DFT results

| crystal | symmetry | system | observed | theory | remark | result |
|---|---|---|---|---|---|---|
| trigonal C2 Ga2 Ta1 Ti3 | P3m1 | - | - | r²SCAN+SOC | - | mean density of states in a window of roughly ±0.4 eV centred on EF 0.335 states/eV per atom |
| tetragonal Co3 Fe2 Pt5 | P4/mmm | - | - | PET-OMat-S (machine-learned potential) | - | GH 92.11 GPa; E_Hill 233.5 GPa; single-crystal elastic constant C11 343.7 GPa; single-crystal elastic constant C12 42.26 GPa; single-crystal elastic constant C13 122.1 GPa; single-crystal elastic constant C33 247.7 GPa |
| Zr6CuTe2 | P-62m | - | - | optPBE-vdW | - | mean density of states in a window of roughly ±0.2 eV centred on EF 0.575 states/eV per atom |
| orthorhombic Fr2 Pd1 Se2 | Immm | - | - | HSE | - | cell parameter a 3.891 angstrom; lattice parameter b 7.987 angstrom; unit-cell parameter c 10.98 angstrom |
| Nb8Se3S | I4mm | - | - | rVV10 | - | mean atomic volume 19 Å3/atom |
| orthorhombic Au2 Cs2 S4 Sn1 | Fddd | neutral H interstitial (H_i), 36 atoms per supercell | - | HSE | doubtful: a hybrid seldom loses a moment, so this one has probably kept a false state from its start | calculated maximum gap around the Fermi energy 1.671 eV; calculated HOMO-LUMO energy gap ΔEHL 0.000 eV; total spin magnetic moment of the cell 0.000 Bohr magnetons; largest atomic spin magnetic moment 0.000 Bohr magnetons |
| tetragonal Bi2 Ga2 Sn1 | I4/mmm | - | - | GGA-PBEsol | - | cell parameter a 3.823 angstrom; unit-cell parameter c 17.47 angstrom |
| orthorhombic Cu2 Sc2 Sn1 | Cmmm | (110) face, 11.9 Å thick | - | GGA-PBEsol | - | calculated band gap 0.0 eV |
| monoclinic Ge4 Se1 Te3 | Pm | - | - | B3PW91 | doubtful | calculated band gap 1.1 eV |
| trigonal Se2 Te4 Zr3 | P-3m1 | Ta incorporated on the Zr sublattice (TaZr) (next to 6 Te), 1 out of 12 | - | rVV10 | - | mean density of states in a window of roughly ±0.4 eV centred on EF 0.364 states/eV per atom |
| tetragonal Ca1 Ga1 Zn3 | I4mm | - | - | MACE-MPA-0 (machine-learned potential) | - | single-crystal elastic constant C44 27.64 GPa; Poisson's ratio (Voigt–Reuss–Hill average) 0.304; longitudinal sound velocity vl (polycrystalline) 3.841 km s⁻¹; transverse acoustic velocity vT in polycrystalline form 2.037 km s⁻¹; θD^el 251.9 K |
| Pt7Cu5 | Pmm2 | neutral Cu vacancy (next to 6 Cu and 6 Pt), 36-atom cell, Cu-rich | - | HSE | doubtful: it includes the strain energy of another functional's geometry | defect formation energy 1.2 eV |
| CaCuO2 | P4/mmm | Hf substituting for Ca, 1 in 8 | - | r²SCAN | - | cell parameter a 3.857 angstrom; unit-cell parameter c 3.116 angstrom; average distance from the dopant site to its 8 nearest neighbors 2.261 angstrom; per-atom volume change ΔV/V0 -0.313 % |
| tetragonal Cl6 Ge1 K2 | I4/m | neutral H interstitial (H_i), 36 atoms per supercell | - | r²SCANh | - | calculated HOMO-LUMO energy gap ΔEHL 0.907 eV; total spin magnetic moment of the cell 1 Bohr magnetons; largest atomic spin magnetic moment 0.262 Bohr magnetons |
| Cs2K4IBr5 | Cmmm | - | - | HSE | - | θD^el 133.7 K |
| orthorhombic Al4 As3 P1 | Pmn21 | neutral P-on-Al antisite (PAl) (site 2 of 4), 32-atom supercell, referenced to the pure elements | - | GGA-PBEsol | - | defect formation energy 2.6 eV |
| tetragonal Ga1 In4 Ti5 | P4/mmm | (110) face, 6.2 Å thick | - | r²SCAN+D3(BJ)-ATM | - | work function Φ 4.2 eV |
| orthorhombic C2 Hf1 Si1 Zr3 | Cmcm | - | - | PET-MAD-S 1.6 (machine-learned potential) | - | transverse acoustic velocity vT in polycrystalline form 3.741 km s⁻¹; θD^el 489.7 K |
| cubic Cu1 Te8 V4 | F-43m | (001) face, 10.7 Å thick | - | r²SCAN | - | work function Φ 5.2 eV |
| hexagonal Al3 Hf2 Ni1 | P63/mmc | Zr incorporated on the Hf sublattice (ZrHf), 1 out of 12 | - | optB88-vdW | doubtful: it includes the strain energy of another functional's geometry | ΔE_sub -0.1 eV |
| cubic Ba2 O6 Ru1 Sc1 | Fm-3m | - | ordered moment 2.04 μB (for Ru, 3 K, neutron powder diffraction) | GGA-PBEsol | not the ground state | mean density of states in a window of roughly ±0.4 eV centred on EF 0.289 states/eV per atom; spin polarization around the Fermi energy 36.52 %; largest atomic spin magnetic moment 1.471 Bohr magnetons |
| Ir3CoSi2 | Pmc21 | neutral Co-on-Ir antisite (next to 8 Ir and 5 Si), 24-atom cell | - | OFR2 | - | mean density of states in a window of roughly ±0.4 eV centred on EF 0.607 states/eV per atom; spin polarization around the Fermi energy -10.85 %; total spin magnetic moment of the cell 6.216 Bohr magnetons; largest atomic spin magnetic moment 1.253 Bohr magnetons |
| CuAu-ordered CuInS2 | - | Ir incorporated on the In sublattice (IrIn), 1 out of 8 | - | N12 | doubtful: the moment doesn't fit the electron count, so bands are partly filled on this k-mesh | total spin magnetic moment of the cell 0.654 Bohr magnetons; largest atomic spin magnetic moment 0.316 Bohr magnetons |
| Nb14WFe | P4/mmm | neutral Fe-on-Nb antisite (site 1 of 5), 32-atom cell | - | r²SCAN-L | - | mean density of states in a window of roughly ±0.4 eV centred on EF 1.121 states/eV per atom |